In the lab, Ga4Mn (Im-3m) shows an ordered moment of 0.8 μB (for Mn, at 1.5 K, by neutron powder diffraction, on a polycrystal). We ran BEEF-vdW on Ga4Mn in #229 and found that its site-resolved spin magnetic moment of Mn is 1.43 μ_B.

Experiment gives PtS (P42/mmc) an optical gap of 0.8 eV (300 K, direct). When PtS in #131 is calculated with r²SCAN0, the calculated lowest direct bandgap is 2.80 eV.

When spinel Cr2HgS4 is calculated with BEEF-vdW, the formation energy is -0.6 eV/atom.

In experiments on TmPO4 (I41/amd), the Young's modulus is 162 GPa (polycrystal, 98% dense) and the Poisson's ratio is 0.303 (polycrystal, 98% dense). When TmPO4 in #141 is calculated with r2SCAN, the G_iso is 75.8 GPa, the isotropic modulus of elasticity E is 197 GPa, the Poisson coefficient ν in the isotropic approximation is 0.302, the stiffness matrix element C12 is 35.4 GPa, the stiffness matrix element C13 is 110 GPa and the stiffness matrix element C33 is 406 GPa.

In experiments on LiCdP (F-43m), the band gap is 1.3 eV (half-Heusler). We ran r²SCAN with spin-orbit coupling on half-Heusler LiCdP in F-43m (on the r2SCAN structure) and found that its calculated lowest direct bandgap is 1.10 eV.

When cubic perovskite MnTlCl3 is calculated with B3LYP, the calculated band-gap energy is 5.3 eV.

Experimentally, Ga2SrS4 (Fddd) has a band gap of 4.4 eV (orthorhombic). We ran HSE06+D3 on Ga2SrS4 in #70 and found that its calculated band-gap energy is 4.0 eV.

As measured, BaSe (Fm-3m) has a highest zone-centre phonon of 100 cm⁻¹ (infrared reflection TO mode). When rock-salt BaSe in Fm-3m is calculated with HSEsol (remark: without LO-TO splitting), the highest optical phonon frequency at Γ is 110 cm⁻¹.

As measured, CaSe (Fm-3m) has a bulk modulus of 51 GPa (equation of state). We ran BEEF-vdW on rock-salt CaSe in Fm-3m and found that its B_0 is 45 GPa.

Experimentally, Al2Ca3Si3O12 (Ia-3d) has a = 11.851 Å (garnet, 298 K, X-ray diffraction). When grossular garnet Al2Ca3Si3O12 is calculated with PBE, the unit-cell edge length a is 11.962 Å.

Measurements on Ba4Ru3O10 (Cmce) find a bulk modulus of 113.3 GPa (X-ray diffraction to 5.4 GPa). We ran BEEF-vdW on Ba4Ru3O10 in Cmce and found that its B_0 is 93 GPa.

Measurements on Ga2EuSe4 (Fddd) find a = 12.736, b = 21.336, c = 21.579 Å (diffraction, on the paper's own axes). We ran r²SCAN+rVV10 on Ga2EuSe4 in #70 and found that its unit-cell edge length a is 12.751 Å, its lattice parameter b is 21.216 Å and its unit cell dimension c is 21.424 Å.

When B11 AgZr in #129 is calculated with PBE0, the formation energy is -0.1 eV/atom.

When Cu2CoSnS4 in I-42m is calculated with rev-vdW-DF2, the site-resolved spin magnetic moment of Co is 1.86 μ_B.

When ilmenite TiFeO3 is calculated with r2SCAN, the G_iso is 73.5 GPa, the isotropic modulus of elasticity E is 197 GPa, the Poisson coefficient ν in the isotropic approximation is 0.339, the stiffness matrix element C11 is 343 GPa, the stiffness matrix element C12 is 161 GPa and the stiffness matrix element C13 is 141 GPa.

When ZnTmCsTe3 in #63 is calculated with r²SCANh, the formation energy is -1.3 eV/atom.